Simulation summary

Crystal & Symmetry & Case & Method & Remark & Result & experiment \\
\hline
monoclinic F4InKTl2 & Pm & - & DFT-HSE06 & - & calculated minimum vertical band gap 3.099 eV & - \\
ZrPdSi & Pnma & - & DFT-r2SCAN & without LO-TO splitting & highest phonon wavenumber at q = 0 (without LO–TO splitting) 360 cm⁻¹ & - \\
tetragonal CsLiMnTe2 & I-4m2 & - & HSEsol & not the ground state & calculated band-gap energy 2.03 eV & - \\
metacinnabar (mercury(II) sulfide) & - & - & PBEsol0 & - & calculated band-gap energy 0.50 eV & HgS (F-43m): optical gap = 0.54 eV (film, absorption edge from transmission and reflection) \\
tetragonal BrClSr & P4/nmm & - & AFQMC & - & cohesive energy of the solid 4.147 eV atom⁻¹ & - \\
Hf2PtPd & Amm2 & - & DFT-r2SCAN & - & volume 18.6 Å³ per atom & - \\
GaPO2S2 & P1 & - & WC & - & hole effective mass m_h* harmonically averaged over directions 1.035 m_e & - \\
trigonal Ge2SSe2Te & P3m1 & - & r2SCAN+rVV10 & - & volume 23.4 Å³ per atom & - \\
hexagonal AgCu3Ni2 & P6/mmm & - & DFT-HSE06 & doubtful: the k-mesh, or the interpolation on it, may be too coarse & DOS near E_F (about ±0.2 eV) 0.326 states/eV per atom & - \\
monoclinic Ag10InSn & C2/m & -1.5% biaxial strain in the (001) plane & DFT-r2SCAN & - & lowest q = 0 optical phonon frequency ν_opt (minus sign if imaginary) 60.57 cm⁻¹ & - \\
rhombohedral Ag3LiS2 & R-3m & - & DFT (LDA) & doubtful: it relaxed to a cell whose proportions differ from the given one's by over 8%; without LO-TO splitting & highest phonon wavenumber at q = 0 (without LO–TO splitting) 515 cm⁻¹ & - \\
rhombohedral AsB2Sb & R3m & - & DFT-HSE06 & - & calculated minimum vertical band gap 1.893 eV & - \\
tetragonal Br2F2KTi & P4/mmm & - & DFT (LDA) & - & magnetic moment per atom 0.17 Bohr magnetons per atom & - \\
monoclinic Pb4STe3 & C2/m & -0.75% uniaxial strain along [010] & DFT-PBEsol & without LO-TO splitting & highest phonon wavenumber at q = 0 (without LO–TO splitting) 160 cm⁻¹ & - \\
cubic O8SiSn6 & F-43m & at 5 GPa & MACE-MPA-0 (machine-learned potential) & - & lowest q = 0 optical phonon frequency ν_opt (minus sign if imaginary) 21.57 cm⁻¹ & - \\
monoclinic Al5As2P3 & Cm & - & DFT (LDA) & - & heat of formation -0.58 eV atom⁻¹ & - \\
KAuC2 & P42/mmc & - & DFT-HSE06 & - & calculated band-gap energy 3.10 eV & - \\
CaVZnF6 & P312 & +3.6% biaxial strain in the (0001) plane, other dimensions held & DFT-HSE06 & - & lowest q = 0 optical phonon frequency ν_opt (minus sign if imaginary) 128.4 cm⁻¹ & - \\
orthorhombic GaTaV & Imma & +1% biaxial strain in the (100) plane, other dimensions held & MACE-MPA-0 (machine-learned potential) & - & lowest q = 0 optical phonon frequency ν_opt (minus sign if imaginary) 76.27 cm⁻¹ & - \\
monoclinic Pd5Sn & C2/m & - & PET-OMat-S (machine-learned potential) & - & arithmetic mean of the Voigt and Reuss shear moduli 39.51 GPa; E_VRH 109.1 GPa; ν_H 0.381; longitudinal wave velocity of the polycrystalline aggregate 4.274 km/s; polycrystalline shear wave velocity 1.875 km/s; elastic Debye temperature θ_D 250.0 K & - \\
orthorhombic titanium orthosilicate & Cmmm & at 5 GPa & DFT-r2SCAN & - & distance from Si to its farthest first-shell neighbor 1.800 Å; volumetric strain -1.788 % & - \\
orthorhombic Al2AsGa2P2Sb & Cmm2 & - & PET-OMAD-S (machine-learned potential) & - & heat of formation -0.32 eV atom⁻¹ & - \\
GaAl3N4 & P-4m2 & - & evGW0@PBEsol & - & calculated minimum vertical band gap 4.894 eV & Al0.75Ga0.25N (alloy, wurtzite, P63mc): band gap = 5.25 eV (film, 300 K, deep-UV photoluminescence) \\
trigonal Al3As2P & P3m1 & at 3 GPa & rSCAN & - & calculated minimum vertical band gap 2.857 eV & - \\
orthorhombic ClI2Li3 & Imm2 & +1.5% biaxial strain in the (001) plane & WC & - & volume 27.9 Å³ per atom & - \\
tetragonal FePtSi2 & P4/mmm & - & DFT-PBEsol & - & DOS near E_F (about ±0.2 eV) 0.384 states/eV per atom; mean carrier speed at the Fermi energy 6.174 10⁵ m/s; spin polarisation in the vicinity of the Fermi level 8.08 %; arithmetic mean of the Voigt and Reuss shear moduli 59.01 GPa; E_VRH 161.8 GPa; elastic constant C11 262.4 GPa & - \\
hexagonal yttrium(III) nitride & P6_3/mmc & - & DFT-HSE06 & - & heat of formation -1.74 eV atom⁻¹ & YN (fcc, Fm-3m): formation enthalpy = -71.5 kcal/mol (298 K) \\
YV2Sn2 & I4/mmm & - & DFT-PBEsol & - & heat of formation -0.21 eV atom⁻¹ & - \\
tetragonal KLiSe & P4/nmm & - & PET-OMAD-S (machine-learned potential) & - & arithmetic mean of the Voigt and Reuss shear moduli 15.37 GPa; E_VRH 38.18 GPa; elastic constant C11 48.68 GPa; elastic constant C12 11.34 GPa; elastic constant C13 16.54 GPa; elastic constant C33 36.36 GPa & - \\
monoclinic AgCuGa2STe3 & Cm & +1.5% biaxial strain in the (001) plane & DFT-r2SCAN & - & volume 26.7 Å³ per atom & - \\
IrAg5 & Cmmm & - & N12 & - & volume 16.5 Å³ per atom & - \\
trigonal C4HfSn2Ti & P3m1 & -3% biaxial strain in the (11-20) plane & DFT-r2SCAN & - & volume 14.8 Å³ per atom & - \\